DFT results

rhombohedral SrZrO3 (R-3) by hybrid DFT (HSE06) → formation energy from the elements -3.36 eV per atom; vs expt.: SrZrO3 (orthorhombic perovskite, Pnma): formation enthalpy -3.664 eV/atom (powder, 298.15 K, emf third-law analysis combined with binary oxide data)
tetragonal Ru3Ni2Al5 (P4/mmm) by DFT (r2SCAN) → formation energy from the elements -0.72 eV per atom
tetragonal Sc3Cu2Zn (P4/mmm) by r2SCAN+D3(BJ)-ATM → formation energy from the elements -0.34 eV per atom
monoclinic Ta2NbSe6H3 (Cm) by SevenNet-0+D3(BJ) (machine-learned potential) → formation energy from the elements -0.70 eV per atom